Li4Se3S in P3m1
functional: PBEsol
remark: without LO-TO splitting
highest phonon wavenumber at q = 0 (without LO–TO splitting): 343 cm-1

tetragonal AgLu2AsSe2 in I-4m2
functional: optB88-vdW
bulk modulus K: 31 GPa

orthorhombic Pt5Pd in Cmmm, +1.5% shear strain between [001] and [100]
functional: PBEsol
density of electronic states g(E) within roughly 0.2 eV on either side of the Fermi level: 1.768 states/eV per atom
E_strained − E_unstrained: 0.854 meV atom⁻¹
τ_shear: 1.249 GPa

layered LiNbO2
functional: PBEsol+DMFT
largest lasting magnetic moment of any d shell in the paramagnetic regime: 0.033 μ_B
largest instantaneous d-shell magnetic moment: 1.512 μ_B

hexagonal NaZnP in P-6m2
functional: PET-OMAD-S (machine-learned potential)
wavenumber of the lowest-lying optical phonon at the Brillouin zone centre (negative if imaginary): 119.5 cm-1
average lattice thermal conductivity at 300 K: 3.142 W/(m·K)
κ_lat ⊥ c at 300 K: 3.965 W/(m·K)
κL along the c axis at 300 K: 1.497 W/(m·K)
orientation-averaged phonon thermal conductivity at 300 K for isotopically pure material: 3.182 W/(m·K)

rhombohedral Ba2IrNi in R3m
functional: HSE06+D3(BJ)
atomic volume: 30.6 A^3/atom

rhombohedral GeTe, +1.8% shear strain between [11-20] and [1-100]
functional: HSEsol
theoretical lowest direct band-gap energy E_dir: 1.074 eV

tetragonal ZnCN2 in I-42d, -1% uniaxial strain along [110]
functional: PBEsol
atomic volume: 12.9 A^3/atom
measured: unstrained ZnCN2 (I-42d): volume 13.16 Å³/atom (293 K, diffraction)

Zr6Ga2Al in P-62m
functional: HSE06
theoretical band gap Eg: 0.00 eV

CsLiCdSe2 in I-4m2
functional: HSE06
theoretical band gap Eg: 2.63 eV

trigonal Co2AlSi2 in P-3m1, +1.5% biaxial strain in the (10-10) plane, other dimensions held
functional: PET-OMat-S (machine-learned potential)
remark: without LO-TO splitting
highest phonon wavenumber at q = 0 (without LO–TO splitting): 388 cm-1

rhombohedral LaH2Br in R-3m
functional: PET-MAD-S 1.6+D3(BJ) (machine-learned potential)
modulus of rigidity (Hill average): 21.55 GPa
Hill-averaged Young's modulus: 53.30 GPa
elastic stiffness coefficient c11: 106.8 GPa
elastic stiffness coefficient c12: 28.56 GPa
elastic stiffness coefficient c13: 9.06 GPa
elastic stiffness coefficient c33: 39.39 GPa

monoclinic Rb2CdZn2O4 in C2/m
functional: TPSS
theoretical band gap Eg: 1.25 eV

AlB2-type YB2 in P6/mmm
functional: PBEsol
atomic volume: 11.8 A^3/atom
measured: volume 11.98 Å³/atom (diffraction)

hexagonal WTiGe2 in P-6m2
functional: r2SCAN
bulk resistivity × MFP, basal plane: 10.07 10⁻¹⁶ Ω m²
ρ × λ parallel to the c axis: 23.70 10⁻¹⁶ Ω m²

orthorhombic RhAl3 in Pmmn
functional: LDA
remark: doubtful: it includes the strain energy of another functional's geometry
relative energy E_rel (reference: P63/mmc structure): 71.20 meV atom⁻¹

Cu2CdSiS4 in Pc
functional: HSE06
remark: without LO-TO splitting
highest phonon wavenumber at q = 0 (without LO–TO splitting): 527 cm-1

tetragonal ZrInZn2 in P4/mmm
functional: optB88-vdW
remark: doubtful
mean Fermi velocity ⟨vF⟩: 5.811 10⁵ m/s

CaLa2Al2 in Cmmm
functional: vdW-DF-C09
atomic volume: 30.5 A^3/atom

monoclinic Cu2CdSnSTe3 in Cm, at 1 GPa
functional: r2SCAN
atomic volume: 27.3 A^3/atom

triclinic CdHgZn2Se3Te in P1
functional: PBEsol
polycrystalline longitudinal elastic wave velocity vl: 3.583 km s⁻¹
speed of sound (shear waves, polycrystal): 1.783 km s⁻¹
Debye characteristic temperature from elastic data: 199.8 K

tetragonal CdZn4Te5 in I-4m2
functional: PBEsol
wavenumber of the lowest-lying optical phonon at the Brillouin zone centre (negative if imaginary): 34.28 cm-1
average lattice thermal conductivity at 300 K: 7.182 W/(m·K)
κ_lat ⊥ c at 300 K: 8.112 W/(m·K)
orientation-averaged phonon thermal conductivity at 300 K for isotopically pure material: 7.357 W/(m·K)

HfO2 in P42/nmc
functional: r2SCAN
remark: doubtful: two programs disagree under PBEsol
εs: 120.5
measured: HfO2 (phase not stated): static permittivity 25 (gate dielectric)

monoclinic Nb3RuCN3 in Pm, on the lattice of Mo3RuCN3
functional: HSE06
density of electronic states g(E) within roughly 0.2 eV on either side of the Fermi level: 0.135 states/eV per atom